Computed values

* tetragonal Sn₂SiGeO₈ (I4̄m2, No. 119): HSE06 (remark: without LO-TO splitting) ω_max(Γ) 973 cm^-1
* Sc2HfAlC (P4/mmm): r2SCAN cell volume per atom 18 Å³/atom
* orthorhombic CaLaIrIn (Amm2, No. 38): r2SCAN cell volume per atom 27 Å³/atom
* cubic Pt₇Pd (Fm3̄m, No. 225): r2SCAN frequency of the lowest Γ-point optical mode (negative values denote imaginary frequencies) 91.98 cm^-1
* tetragonal Ru₂Ga₃ (I4/mmm, No. 139), uniaxial strain ∥ [100]: +1.5%: HSE06 calculated bandgap energy 0.0 eV
* rhombohedral PbSnTe₂ (R3m, No. 160), +2.4% [11̄00] uniaxial strain, lateral dimensions fixed: r2SCAN energy relative to the unstrained structure 3.161 meV/atom, uniaxial stress (tension positive) 1.173 GPa
* orthorhombic RuCu₃ (Cmmm, No. 65): HSE06 density of electronic states g(E) within roughly 0.2 eV on either side of the Fermi level 0.191 states/eV per atom, isotropic shear modulus μ (Hill approximation) 66.80 GPa, polycrystalline Young's modulus (Hill) 178.0 GPa, Hill-averaged Poisson ratio 0.332, polycrystalline longitudinal sound velocity 5.215 km/s, v_t (polycrystal) 2.613 km/s
* Cu2GeS3 (Imm2), +2.4% uniaxial strain along [001]: r²SCAN+rVV10 cell volume per atom 18 Å³/atom
* rhombohedral Sr₂Ir₃Rh (R3̄m, No. 166): HISS density of electronic states g(E) within roughly 0.2 eV on either side of the Fermi level 0.519 states/eV per atom
* orthorhombic V₂CrCo₆Al₃ (Immm, No. 71): r2SCAN density of electronic states g(E) within roughly 0.4 eV on either side of the Fermi level 0.416 states/eV per atom, spin polarization around the Fermi energy 88.11 %, ω_max(Γ) of the simulation cell 391.6 cm^-1, largest atomic spin magnetic moment 2.313 Bohr magnetons, E_mix (ref. CrCo₂Al and VCo₂Al, both Fm3̄m) -17.25 meV/atom
* orthorhombic Cu₂ZnZrS₂Te₂ (Fmm2, No. 42), under 4 GPa: rev-vdW-DF2 calculated bandgap energy 0.8 eV
* HfZr2SiC4 (P3m1), +0.75% biaxial strain in the (11-20) plane: HSE06 calculated bandgap energy 1.3 eV
* cubic As₃BN₄ (P4̄3m, No. 215): HSE06 frequency of the lowest Γ-point optical mode (negative values denote imaginary frequencies) -271.3 cm^-1
* tetragonal Li₅Cu (P4/mmm, No. 123): PET-OMAD-S (machine-learned potential) frequency of the lowest Γ-point optical mode (negative values denote imaginary frequencies) 80.22 cm^-1
* cubic helium (Pm3̄n, No. 223): HSE06+D3 calculated bandgap energy 17.8 eV
* orthorhombic TaPt₂ (Cmcm, No. 63), +4.5% shear, axes [001] and [100]: optB86b-vdW density of electronic states g(E) within roughly 0.2 eV on either side of the Fermi level 0.406 states/eV per atom
* monoclinic lithium orthotantalate (C2/m, No. 12), (001) plane strained biaxially by +2%: PBEsol (remark: doubtful: two programs disagree under PBEsol) ε_s 64
* Lu3N2 (P-3m1): r2SCAN room-temperature resistivity 26 μΩ·cm
* rhombohedral Ga₂Al₃PBi₄ (R3m, No. 160): optB88-vdW density of electronic states g(E) within roughly 0.2 eV on either side of the Fermi level 0.058 states/eV per atom
* trigonal LiAgPbF₆ (P312, No. 149): SevenNet-0 (machine-learned potential) cell volume per atom 15 Å³/atom
* Bi4O7 (P-1), +1.5% biaxial strain in the (100) plane: HSE06 calculated E_g (direct) 2.421 eV; vs observed: unstrained Bi4O7 (P-1): band gap = 1.82 eV (powder, UV-vis diffuse reflectance)
* TiSiO4 (I-4m2): PBEsol+U frequency of the lowest Γ-point optical mode (negative values denote imaginary frequencies) 244.4 cm^-1, average electronic part of the relative permittivity 4.679, isotropically averaged refractive index n(λ → ∞) 2.163, birefringence n_∥ − n_⊥ relative to the optic axis 0.080
* spinel MgTi₂O₄, (110) plane strained biaxially by +1%: GFN1-xTB (tight binding) (remark: without LO-TO splitting) ω_max(Γ) 543 cm^-1
* zinc-blende beryllium selenide, under 20 GPa: SOGGA11 cell volume per atom 14 Å³/atom